Calculated properties

According to revPBE+D3, orthorhombic CdEuGeS₄ (Ama2) has an average volume per atom of 22.7 Å³/atom.
At the PBEsol, harmonic, on the crystal relaxed again in that level, zircon-type O₄VY (remark: without LO-TO splitting) shows an ω_max(Γ) of 900 cm-1. In experiments on O4VY (I41/amd), the highest zone-centre phonon is 891 cm⁻¹ (powder, FT-Raman).
According to GGA-PBEsol, tetragonal C₂Ce has an average volume per atom of 14.3 Å³/atom. Experimentally, C2Ce (I4/mmm) has a volume of 16.21 Å³/atom (diffraction).
At the r²SCAN level, UAs2 (P4/nmm) shows an average volume per atom of 21.8 Å³/atom. As measured, UAs2 (P4/nmm) has a volume of 21.15 Å³/atom (diffraction).
According to r2SCAN+rVV10, Co3S4 (Fd-3m) has a calculated smallest direct gap of 0.56 eV.
According to HSE06, kyawthuite (BiO₄Sb) (remark: the highest polar mode's) has a νTO(Γ) of 720 cm-1.
At the GGA-PBEsol level, monoclinic H₃NaO₆Se₂ (P2₁/c) shows a heat of formation of -1.11 eV/atom. Measurements on it find a formation enthalpy of -1316.6 kJ/mol (single crystal, 298.15 K, solution/reaction calorimetry).
At the r2SCAN+D4 level, orthorhombic GdPd (Cmcm) shows a m_spin(Gd) of 7.13 μB.